Computed values

GeBi2Te4 in R-3m, #166, 2D slab, 2 layers
functional: LDA
theoretical band gap: 0.61 eV
measured: bulk GeBi2Te4 (R-3m): optical gap 0.23 eV (298 K)

BaCP2 in R-3m, #166, (10-10) facet, 7.5 Å film
functional: HSE06@PBE
theoretical band gap: 1.58 eV

Al2AsSb in R3m, (11-20) surface, 6.2 Å film
functional: LDA
remark: doubtful: the gap is so narrow that the bands may be crossed or inverted
theoretical band gap: 0.05 eV

3R-MoSSe, 2D slab, 2 layers
functional: optB86b-vdW
theoretical band gap: 0.90 eV
measured: MoSSe (P3m1): optical gap 1.78 eV (film, 1 layer, 0 K, photoluminescence of the neutral exciton)

Ba4SeS7 in P1, #1
functional: WC
theoretical band gap: 1.02 eV

orthorhombic GeSe, 2D slab, 1 layer
functional: GLLB-SC
theoretical band gap: 1.89 eV
measured: GeSe (Pnma): band gap 1.26 eV (nanostructure, 4 layers, diffuse reflectance)

intermetallic MnFe2Co in P4mm, #99, (110) facet, 4.0 Å film
functional: PBE
theoretical band gap: 0.00 eV

scandium aluminum nitride ScAlN2 in P4/mmm, #123, (110) facet, 8.6 Å film
functional: HSE06
theoretical band gap: 2.52 eV